When ordered Ge0.25Si0.75O2 (C2, no. 5) (under 16 GPa pressure) is calculated with DFT (LDA) (remark: without LO-TO splitting), the top optical phonon is 1117 cm⁻¹.

When Al4 In1 N6 P1 (P3m1, no. 156) is calculated with PET-OMat-S (machine-learned potential) (remark: without LO-TO splitting), the top optical phonon is 783 cm⁻¹.

When α-scandium (+1.5% isotropic strain within the (10-10) plane) is calculated with DFT-r2SCAN (remark: without LO-TO splitting), the top optical phonon is 224 cm⁻¹. In the lab, unstrained Sc (P63/mmc) shows a highest zone-centre phonon of 230.5 cm⁻¹ (inelastic neutron scattering).

We ran vdW-DF on B4 magnesium oxide ((11-20)-plane biaxial strain: +3%, cell clamped out of plane) (remark: without LO-TO splitting) and found that its top optical phonon is 501 cm⁻¹. In experiments on unstrained MgO (rocksalt, Fm-3m), the highest zone-centre phonon is 401 cm⁻¹ (powder, IR absorption).

When Hf1 O8 V1 W2 (P-4m2, no. 115) is calculated with PET-OMat-S (machine-learned potential) (remark: doubtful: it relaxed to a cell whose proportions differ from the given one's by over 8%; without LO-TO splitting), the top optical phonon is 636 cm⁻¹.

We ran DFT-PBEsol on cubic zirconium nitride ([111] axis strained by +3%, remaining dimensions unchanged) (remark: without LO-TO splitting) and found that its top optical phonon is 473 cm⁻¹.

When Ge1 Se6 Si1 Sn1 (P2, no. 3) is calculated with SevenNet-0 (machine-learned potential) (remark: without LO-TO splitting), the top optical phonon is 472 cm⁻¹.

When Ni4 Pd1 Pt3 Si8 (Pm, no. 6) is calculated with PET-OMat-S (machine-learned potential) (remark: without LO-TO splitting), the top optical phonon is 445 cm⁻¹.

We ran optB88-vdW on rock-salt niobium carbide (remark: without LO-TO splitting) and found that its top optical phonon is 518 cm⁻¹. In the lab, it shows a zone-centre TO phonon of 17 THz (zone-centre optical mode, TO and LO not distinguished).

We ran DFT (LDA) on ordered Ge0.125Si0.875 (Pmm2, no. 25) (under +4.5% shear between [100] and [010]) (remark: without LO-TO splitting) and found that its top optical phonon is 513 cm⁻¹.

When NiFe (Pm-3m) is calculated with DFT-PBEsol (remark: without LO-TO splitting), the top optical phonon is 214 cm⁻¹.

We ran DFT-PBE on WC-type niobium nitride (remark: without LO-TO splitting) and found that its top optical phonon is 521 cm⁻¹.